Computed values

In the lab, unstrained NaNbO3 (Pbcm) shows a band gap of 3.26 eV.
Q: What does MS2 give for T1-phase NaNbO3 (-4.5% (001) biaxial strain)?
A: The computed energy gap is 2.0 eV.

Q: What does HSE03 give for a 2D sheet of SnHfS2Se2?
A: The conduction band minimum below the vacuum level is 6.1 eV.

Experiment gives unstrained MgH2 (P42/mnm) a volume of 10.27 Å³/atom (diffraction).
Q: What does vdW-DF-cx give for gamma-MgH2 (space group Pbcn, orthorhombic) (+2% (001) biaxial strain)?
A: The volume is 10 Å3/atom.

Task: estimate the GGA-PBEsol result for ordered In0.25Al0.75P0.5As0.5 (space group P3m1, trigonal).
Answer: volume 23 Å3/atom

Measurements on unstrained Fe2O3 (α, corundum, R-3c) find an ordered moment of 5 μB (for Fe, approximate, neutron diffraction).
Task: estimate the GGA-PBE result for Fe2O3 (space group R-3c, rhombohedral) (-3% biaxial (0001) strain at constant perpendicular cell length).
Answer: mean density of states in a window of roughly ±0.2 eV centred on EF 0.760 states/eV per atom, spin polarisation in the vicinity of the Fermi level -98.34 %, largest local magnetic moment (spin contribution) 0.948 Bohr magnetons and average in-plane normal stress (+ tensile, − compressive) -19.82 GPa

Task: estimate the GGA-PBE result for MoReP2 (space group P-3m1, trigonal).
Answer: E_form -0.3 eV atom⁻¹

Q: What does MACE-MPA-0 (machine-learned potential) give for TaNbO5 (space group Pm) (-0.75% biaxial strain in the (001) plane)?
A: The volume is 14 Å3/atom.

Task: estimate the GGA-PBEsol result for SrSnBi2 (space group I4/mmm) (-1.6% uniaxial strain along [110]).
Answer: mean density of states in a window of roughly ±0.2 eV centred on EF 0.587 states/eV per atom, elastic strain energy 1.173 meV per atom and uniaxial stress (tension positive) -0.887 GPa

Task: estimate the GGA-PBEsol result for ordered Mg0.5Zn0.5O (space group R3m, rhombohedral) (-1.6% (0001) biaxial strain).
Answer: volume 12 Å3/atom

Q: What does HSE give for tetragonal KNbO3 (uniaxially strained by +2.4% along [100])?
A: The computed lowest direct bandgap is 3.651 eV.

Q: What does GGA-PBE give for Mo3NbS8 (space group P-6m2, hexagonal) (remark: doubtful)?
A: The mean density of states in a window of roughly ±0.4 eV centred on EF is 0.187 states/eV per atom.

Q: What does GGA-PBE give for ZnCdW2O8 (space group P2) (+1.6% uniaxial strain along [100])?
A: The elastic strain energy is 1.096 meV per atom and the uniaxial stress (tension positive) is 1.981 GPa.

Task: estimate the GGA-PBEsol result for WNb2C3 (space group P-3m1, trigonal) (-2% (0001) biaxial strain).
Answer: mean density of states in a window of roughly ±0.2 eV centred on EF 0.408 states/eV per atom

Experiment gives CuInSe2 (I-42d) a volume of 24.26 Å³/atom (diffraction).
Q: What does GGA-PBEsol give for alpha-CuInSe2?
A: The volume is 24 Å3/atom.

Task: estimate the GGA-PBE result for Si2CGe (space group P3m1, trigonal) (-1.5% (0001) biaxial strain).
Answer: volume 15 Å3/atom

Q: What does r²SCAN give for WRhCd2 (space group Fm-3m) (remark: doubtful: it includes the strain energy of another functional's geometry)?
A: The E_form is 0.8 eV atom⁻¹.

When Si3N4 (P63/m) is measured, the volume is 10.39 Å³/atom (150 K, diffraction).
Q: What does PBE+D3(BJ) give for β-Si3N4 (initial symmetry P63/m)?
A: The volume is 11 Å3/atom.

Task: estimate the GGA-PBEsol result for Hf3Ta3Al6C10 (space group P-3m1).
Answer: volume 11 Å3/atom

Task: estimate the LDA result for ordered Ge0.125Si0.875 (space group I-42m, tetragonal) (-1.5% (001) biaxial strain).
Answer: computed energy gap 0.3 eV

Q: What does PET-OMat-S (machine-learned potential) give for Ag3Al5 (space group Amm2, orthorhombic)?
A: The lowest zone-centre optic mode frequency (negative when imaginary) is 64.78 1/cm.

Q: What does GGA-PBEsol give for HfSn3O8 (space group P-4m2, tetragonal)?
A: The volume is 11 Å3/atom.

Q: What does vdW-DF-cx give for PbTiO2Se (space group P4/mmm, tetragonal) (remark: without LO-TO splitting)?
A: The highest optical phonon frequency at Γ is 357 1/cm.

Task: estimate the GGA-PBE result for a 2D sheet of ordered WSe0.5Te1.5 (in-plane uniaxial ε = +0.75%, ⊥ shortest lattice translation) (remark: doubtful).
Answer: conduction band minimum below the vacuum level 3.5 eV

Task: estimate the HSE result for KEuHfCrO6 (space group F-43m, cubic).
Answer: total magnetic moment per atom 0.8 μB/atom

Q: What does MACE-MPA-0 (machine-learned potential) give for TaSbO5 (space group I4mm, tetragonal) (at 10 GPa)?
A: The volume is 18 Å3/atom.

Q: What does LDA give for Nb2Se5 (space group Pmmn, orthorhombic)?
A: The computed energy gap is 0.0 eV.

Q: What does GFN1-xTB (tight binding) give for ordered Ge0.75Si0.25 (space group R-3m, rhombohedral)?
A: The volume is 24 Å3/atom.

Task: estimate the GGA-PBEsol result for a 2D sheet of ReNbS2Te2.
Answer: lattice parameter a 3.336 Å, b 5.775 Å, average nearest-neighbor distance 2.500 Å, out-of-plane distance between the outermost atoms 3.449 Å, shortest center-to-vertex distance in the S coordination polyhedron 2.397 Å and maximum distance from S to its first-shell neighbors 2.457 Å

Q: What does PET-MAD-S 1.6 (machine-learned potential) give for InAlAsBi (space group Pmm2, orthorhombic)?
A: The E_form is -0.2 eV atom⁻¹.

Task: estimate the rigid-ion Morse (force field) result for SrSc2ZrO6 (space group R32, rhombohedral) (remark: without LO-TO splitting).
Answer: highest optical phonon frequency at Γ 843 1/cm

In experiments on unstrained PbTiO3 (P4mm), the volume is 12.67 Å³/atom (158 K, diffraction).
Q: What does GGA-PBEsol give for tetragonal PbTiO3 (-3.6% (001) biaxial strain)?
A: The volume is 13 Å3/atom.

Q: What does r²SCAN give for B2 TiRu (space group Pm-3m) (-1.2% uniaxial strain along [110])?
A: The lowest zone-centre optic mode frequency (negative when imaginary) is 228.4 1/cm.